When the (100) monoclinic HfTiO4 surface [No. 12] (film thickness 6.1 Å) is calculated with r2SCAN+D3(BJ)-ATM (remark: doubtful: it includes the strain energy of another functional's geometry), the E_surf is 1.88 J m-2.

When InP (F-43m) is measured, the ionisation energy is 5.7 eV (sum of gap and electron affinity). When the (11-20) wurtzite InP surface [No. 186] (film thickness 4.2 Å) is calculated with HSE06@PBE, the ionization energy is 6.01 eV.

Experimentally, bulk SnSe2 (1T layered hexagonal (trigonal), P-3m1) has a band gap of 1.0 eV (optical absorption). When a two-dimensional crystal of 1T-SnSe2 (1-layer) is calculated with PBE0@PBE, the calculated bandgap energy is 2.08 eV.

We ran SevenNet-l3i5 (machine-learned potential) on the (010) orthorhombic Nb2AsP surface [No. 44] (film thickness 5.1 Å) and found that its E_surf is 2.15 J m-2.

We ran PBE+D3(BJ) on a two-dimensional crystal of hexagonal InGaSe2 [No. 186] (2L) (remark: doubtful) and found that its ionization energy is 5.76 eV.

We ran PBE0@PBE on a sheet of Tl3As5O9 [P31m] (1 layer) (remark: doubtful) and found that its E_vac − E_CBM is 4.71 eV.

We ran DFT-PBEsol on the (11-20) trigonal CrMnTe2 surface [No. 164] (film thickness 8.2 Å) and found that its workfunction is 4.33 eV.

We ran DFT-PBE on the As_C defect (site 6 of 6) in trigonal TiSiC2 [No. 156] (1 of 24 replaced) (remark: doubtful: it includes the strain energy of another functional's geometry) and found that its energy of substitution is 2.29 eV.

In experiments on SnSSe (alloy, P-3m1), the band gap is 1.59 eV (nanostructure, diffuse reflectance). We ran DFT (r2SCAN) on trigonal SnSSe [No. 156] and found that its calculated bandgap energy is 0.85 eV.

When Zn2Cd2S3Se [Cm] is calculated with HSE06@PBE, the calculated bandgap energy is 2.10 eV.

When the Mg_Cu defect (site 1 of 2) in famatinite-type Cu3AsSe4 (1 of 12 replaced) is calculated with PW91, the DOS near EF (about ±0.4 eV) is 0.388 states/eV per atom.

When the (11-20) surface of NaAlSSe [R3m] (16.2 Å film) is calculated with PBE0@PBE, the calculated bandgap energy is 3.59 eV.

When the (11-20) trigonal CdHg2SeTe2 surface [No. 156] (film thickness 6.9 Å) is calculated with r2SCAN+rVV10, the E_vac − E_CBM is 4.08 eV.

We ran hybrid DFT (HSE06) on the (11-20) surface of ScAlN2 [R3m] (6.6 Å film) and found that its calculated bandgap energy is 2.96 eV.

We ran DFT (LDA) on a two-dimensional crystal of Al5GaSe4S2 and found that its E_f is -0.75 eV atom⁻¹.

When the (001) cubic InSb surface [No. 205] (film thickness 11.9 Å) is calculated with DFT-PBEsol, the E_surf is 0.37 J m-2.